Calculated properties

formula & space group & theory & spin part of the magnetisation [T] & observed \\
\hline
MnNiRuSn & F$\bar{4}$3m & r2SCAN + spin-orbit coupling & 1.01 & MnNiRuSn (alloy, L2_1-type with Ni/Ru disorder on 4c/4d, Fm-3m): saturation moment per atom 0.4425 μB (3 K, SQUID magnetisation) \\
Ti$_4$Mn$_3$Ga & Pmmm & r2SCAN + spin-orbit coupling & 0.23 & - \\
Ti2Mn3Si & P63/mmc & r2SCAN + spin-orbit coupling & 0.17 & - \\
Fe$_3$Pd & P4/mmm & r2SCAN + spin-orbit coupling & 2.07 & - \\
CsMg$_4$Mn$_6$O$_{15}$ & Im$\bar{3}$m & r2SCAN + spin-orbit coupling & 0.85 & - \\
Ni8N & Fm-3m & r2SCAN + spin-orbit coupling & 0.46 & - \\
ZrVFe$_4$ & F$\bar{4}$3m & r2SCAN + spin-orbit coupling & 0.83 & - \\
FeCo5In4 & P4/mmm & r2SCAN + spin-orbit coupling & 0.46 & - \\